hexagonal LiCNS (space group P6_3mc) by LDA → volume per atom 19 Å^3/atom
SbI3, 2D form, biaxially strained in plane by +0.8% by PBEsol → energy difference ΔE with respect to the unstrained lattice 0.254 meV atom⁻¹, avg. in-plane σ2D (tension > 0) 0.128 N/m
L11 PtCu, biaxial ε∥ = -1%, (0001) plane by PET-OMAD-S (machine-learned potential) → volume per atom 13 Å^3/atom
Fe2Pt2PdNi3 (space group Pmm2) by PBEsol → calculated energy band gap 0.0 eV
rock-salt CaS (space group Fm-3m), +6.75% shear strain between [110] and [001] by B3PW91 → calculated minimum direct band gap 4.968 eV [experiment: unstrained CaS (NaCl type, Fm-3m): smallest direct gap 5.34 eV (single crystal, 2 K, direct gap at X point)]
BeZnSeTe (space group P3m1), +1.5% biaxial strain in the (0001) plane by PBE → volume per atom 24 Å^3/atom
TiBr4 (space group C2/c), -2.4% biaxial strain in the (001) plane by PBE → reciprocal of the direction-averaged inverse hole effective mass 0.876 m₀
rhombohedral Li2TaAsO6 (space group R-3) by r2SCANh → calculated energy band gap 4.0 eV
rhombohedral AlInO3 (space group R32), in the ScInO3 lattice by PBEsol → electron effective mass 0.19 m₀
orthorhombic B8N6PAs (space group Pmm2), at 3 GPa by PBE+D3(BJ) → unit cell dimension a 2.683 Å, unit cell dimension b 12.34 Å, cell parameter along the c axis 4.767 Å, calculated density 2.908 g cm⁻³, average nearest-neighbor distance 1.518 Å, d_min(N–first shell) 1.354 Å
HfSiO4 (space group F-43m), +2% biaxial strain in the (001) plane, other dimensions held by PBE → calculated energy band gap 4.7 eV [experiment: unstrained HfSiO4 (amorphous): band gap 6.0 eV]
orthorhombic Co3Cu2 (space group Immm) by MACE-MPA-0 (machine-learned potential) → formation enthalpy 0.1 eV atom⁻¹
tetragonal perovskite SrRuO3 (space group I4/mcm), biaxial ε∥ = -2.4%, (100) plane by PBE → density of states within about 0.2 eV of the Fermi energy 0.517 states/eV per atom, DOS spin polarization near EF -23.54 %, maximum atom-resolved spin moment 0.895 μB, energy difference ΔE with respect to the unstrained lattice 13.59 meV atom⁻¹, average in-plane stress (tensile positive) -7.216 GPa [experiment: unstrained SrRuO3 (Pnma): ordered moment 1.4 μB (for Ru, neutron powder diffraction)]
TiV2W3N6 (space group Imm2), -3% uniaxial strain along [001] by MACE-MPA-0 (machine-learned potential) → volume per atom 9 Å^3/atom
orthorhombic SrTiO3 (space group Amm2), at 3 GPa by PBEsol (remark: without LO-TO splitting) → ω_max(Γ) 553 cm^-1 [experiment: SrTiO3 (cubic perovskite, Pm-3m) at ambient pressure: highest zone-centre phonon 546.1 cm⁻¹ (single crystal, 300 K, FTIR reflectivity)]
rock-salt InSe (space group Fm-3m) by PBEsol → density of states within about 0.2 eV of the Fermi energy 0.480 states/eV per atom